{"compound": "ZrCo2Si2", "space_group": "I4/mmm", "method": "DFT-PBEsol", "volume [Å³/atom]": 13.1}
{"compound": "Zn3S2Se", "space_group": "P3m1", "method": "PET-OMAD-S (machine-learned potential)", "remark": "without LO-TO splitting", "top optical phonon [cm-1]": 329}
{"compound": "GeSi5C6", "space_group": "P3m1", "system": "uniaxial [11-20] strain of +1.5%", "method": "DFT-PBEsol", "volume [Å³/atom]": 10.7}
{"compound": "B2 RuAl", "space_group": "Pm-3m", "system": "cell parameters taken from TiRu", "method": "optB88-vdW", "elastic constant C44 [GPa]": 89.39, "Poisson's ratio (Hill average)": 0.264, "longitudinal speed of sound in a polycrystal [km/s]": 5.852, "transverse speed of sound in a polycrystal [km/s]": 3.314, "elastic Debye temperature [K]": 449.3, "measured": "unstrained RuAl (Pm-3m): Poisson's ratio 0.28 (polycrystal, experimental column of Table 8)"}
{"compound": "HfZr3Ti2N6", "space_group": "Amm2", "system": "-3% biaxial strain in the (001) plane", "method": "DFT-r2SCAN", "remark": "doubtful", "density of states within about 0.4 eV of the Fermi level [states/eV per atom]": 0.325}
{"compound": "ZnMgO2", "space_group": "Pmn21", "method": "DFT-PBE", "volume [Å³/atom]": 12.4}
{"compound": "SnGe", "space_group": "P63mc", "method": "DFT-PBEsol", "remark": "doubtful: it includes the strain energy of another functional's geometry", "energy relative to the P2/c structure [meV/atom]": -49.62}
{"compound": "cementite (Fe3C)", "method": "rSCAN", "net moment [μB/atom]": 1.73, "measured": "saturation moment per atom 1.2 μB (cementite, 291 K, average per Fe atom at 18 C)"}